{"formula": "rhombohedral Sn2Pb5Si", "sg": "#160", "xc": "PET-OMat-S (machine-learned potential)", "c44 [GPa]": 9.53, "ω_max(Γ) of the simulation cell [cm-1]": 252.6, "Poisson's ratio (Hill)": 0.351, "polycrystalline longitudinal sound velocity [km s⁻¹]": 2.533, "vt (polycrystal) [km s⁻¹]": 1.213, "Debye temperature (elastic) [K]": 120.2}
{"formula": "tetragonal Nb3CoMo4", "sg": "#123", "xc": "PBEsol", "remark": "without LO-TO splitting", "maximum zone-center phonon frequency (no LO-TO splitting) [cm-1]": 251}
{"formula": "tetragonal ordered Rb0.5Na0.5ZnP", "sg": "#99", "xc": "r2SCAN", "remark": "doubtful", "mh* (harmonic average over directions) [m0]": 0.497}
{"formula": "monoclinic AgZnInS3", "sg": "#8", "xc": "PBEsol", "GH [GPa]": 20.95, "Young's modulus (Voigt–Reuss–Hill average) [GPa]": 56.95, "Poisson's ratio (Hill)": 0.359, "polycrystalline longitudinal sound velocity [km s⁻¹]": 4.461, "vt (polycrystal) [km s⁻¹]": 2.091}
{"formula": "SiC", "sg": "P3m1", "case": "+3% biaxial strain in the (11-20) plane, other dimensions held", "xc": "PET-OMAD-S (machine-learned potential)", "lowest zone-center optical phonon frequency (negative if imaginary) [cm-1]": 159.2}
{"formula": "tetragonal CaLaS2F", "sg": "#129", "xc": "PBEsol", "average volume per atom [Å3/atom]": 22}
{"formula": "trigonal MgCdZnO3", "sg": "#156", "case": "uniaxial strain ∥ [1-100]: +1.5%", "xc": "DD-r²SCANH", "calculated band gap [eV]": 2.3}
{"formula": "tetragonal MoPt3", "sg": "#123", "xc": "PBEsol", "Debye temperature (elastic) [K]": 342.4}
{"formula": "cubic TaNiSi", "sg": "#216", "case": "-2% (001) biaxial strain", "xc": "r2SCAN", "average DOS within approximately ±0.2 eV of the Fermi level [states/eV per atom]": 0.678, "mean carrier speed at the Fermi energy [10⁵ m/s]": 4.046, "unscreened plasma energy averaged over polarisation directions [eV]": 4.779, "intraband plasma energy for polarisation parallel to the basal plane [eV]": 4.899, "unscreened plasma frequency along c [eV]": 4.530, "orientationally averaged ρλ figure of merit [10⁻¹⁶ Ω m²]": 9.471}
{"formula": "cubic BeTe", "sg": "#216", "case": "uniaxial strain ∥ [110]: -0.75%", "xc": "r2SCAN", "calculated band gap [eV]": 2.3, "experiment": "unstrained BeTe (zinc blende, F-43m): band gap 2.8 eV (300 K, indirect, optical reflection)"}
{"formula": "orthorhombic ordered VW0.5Mo0.5Si2", "sg": "#25", "xc": "HSE06", "remark": "doubtful: it relaxed to a cell whose proportions differ from the given one's by over 8%", "calculated band gap [eV]": 0.0}
{"formula": "tetragonal Sc2Te", "sg": "#129", "xc": "AM05", "lowest zone-center optical phonon frequency (negative if imaginary) [cm-1]": 75.73}
{"formula": "Pd5In", "sg": "P4/mmm", "xc": "PET-OMAD-S (machine-learned potential)", "remark": "doubtful: the cell is unstable against strain in DFT", "c11 [GPa]": 151.8, "c12 [GPa]": 194.8, "c13 [GPa]": 153.0, "c33 [GPa]": 227.9, "c44 [GPa]": 75.59}
{"formula": "orthorhombic Sc3HfZr2Ru6", "sg": "#71", "xc": "r²SCAN+rVV10", "formation energy per atom [eV atom⁻¹]": -0.7}
{"formula": "rhombohedral CaCdZn2Te4", "sg": "#160", "xc": "LDA", "remark": "doubtful: it includes the strain energy of another functional's geometry", "formation energy per atom [eV atom⁻¹]": -0.5}
{"formula": "cubic MoZn4", "sg": "#229", "xc": "TM", "average DOS within approximately ±0.2 eV of the Fermi level [states/eV per atom]": 0.622, "spin polarization near the Fermi level [%]": -33.76, "maximum site-projected spin moment [Bohr magnetons]": 1.233}
{"formula": "rhombohedral TaZrC2", "sg": "#160", "xc": "PBEsol", "average DOS within approximately ±0.2 eV of the Fermi level [states/eV per atom]": 0.476, "mean carrier speed at the Fermi energy [10⁵ m/s]": 3.605, "unscreened plasma energy averaged over polarisation directions [eV]": 3.945, "intraband plasma energy for polarisation parallel to the basal plane [eV]": 4.367, "unscreened plasma frequency along c [eV]": 2.922, "orientationally averaged ρλ figure of merit [10⁻¹⁶ Ω m²]": 12.30}
{"formula": "cubic Lu3SnC", "sg": "#221", "case": "using the Sc3SnC cell parameters", "xc": "r2SCAN", "electron-phonon resistivity at 300 K [μΩ cm]": 21}
{"formula": "orthorhombic TaWMo2", "sg": "#65", "xc": "PET-OMat-S (machine-learned potential)", "GH [GPa]": 99.26, "Young's modulus (Voigt–Reuss–Hill average) [GPa]": 262.6, "Poisson's ratio (Hill)": 0.323, "polycrystalline longitudinal sound velocity [km s⁻¹]": 5.196, "vt (polycrystal) [km s⁻¹]": 2.656, "Debye temperature (elastic) [K]": 348.5}
{"formula": "ZnWO4", "sg": "P2/c", "case": "-1% uniaxial strain along [010]", "xc": "AM05", "average volume per atom [Å3/atom]": 11, "experiment": "unstrained ZnWO4 (P2/c): volume 11.07 Å³/atom (293 K, diffraction)"}
{"formula": "tetragonal Mg2AgInSe4", "sg": "#121", "case": "pressurized to 4 GPa", "xc": "PET-OMat-S+D3(BJ) (machine-learned potential)", "average volume per atom [Å3/atom]": 25}
{"formula": "SrMgLa2", "sg": "Fm-3m", "xc": "MS-PBEl", "average volume per atom [Å3/atom]": 37}
{"formula": "cubic BaTaO3", "sg": "#221", "xc": "r2SCAN", "average DOS within approximately ±0.4 eV of the Fermi level [states/eV per atom]": 0.235}
{"formula": "SrNa2SiS3Se", "sg": "P1", "case": "on the lattice of SrAg2SiS3Se", "xc": "r2SCAN", "remark": "without LO-TO splitting", "maximum zone-center phonon frequency (no LO-TO splitting) [cm-1]": 503}
{"formula": "trigonal HgAlSI", "sg": "#156", "xc": "SevenNet-0 (machine-learned potential)", "remark": "doubtful: it relaxed to a cell whose proportions differ from the given one's by over 8%", "formation energy per atom [eV atom⁻¹]": -0.7}
{"formula": "orthorhombic V3C2N", "sg": "#71", "case": "+1.5% (001) biaxial strain", "xc": "r2SCAN", "remark": "without LO-TO splitting", "maximum zone-center phonon frequency (no LO-TO splitting) [cm-1]": 685}
{"formula": "NbCoSn half-Heusler", "xc": "PBEsol", "formation energy per atom [eV atom⁻¹]": -0.4}
{"formula": "cubic MgZrIrMn", "sg": "#216", "xc": "HISS", "remark": "without LO-TO splitting", "maximum zone-center phonon frequency (no LO-TO splitting) [cm-1]": 297}
{"formula": "tetragonal Sc2ZnAl", "sg": "#123", "case": "+2% (110) biaxial strain", "xc": "PET-OMAD-S (machine-learned potential)", "lowest zone-center optical phonon frequency (negative if imaginary) [cm-1]": 150.6}
{"formula": "orthorhombic Mg3Co2Cu", "sg": "#65", "xc": "HSE06", "calculated band gap [eV]": 0.0}
{"formula": "orthorhombic Ba2SnS4", "sg": "#40", "xc": "MACE-MPA-0 (machine-learned potential)", "lowest zone-center optical phonon frequency (negative if imaginary) [cm-1]": 22.62}
{"formula": "InSnSb2", "sg": "Cmmm", "xc": "HISS", "remark": "without LO-TO splitting", "maximum zone-center phonon frequency (no LO-TO splitting) [cm-1]": 129}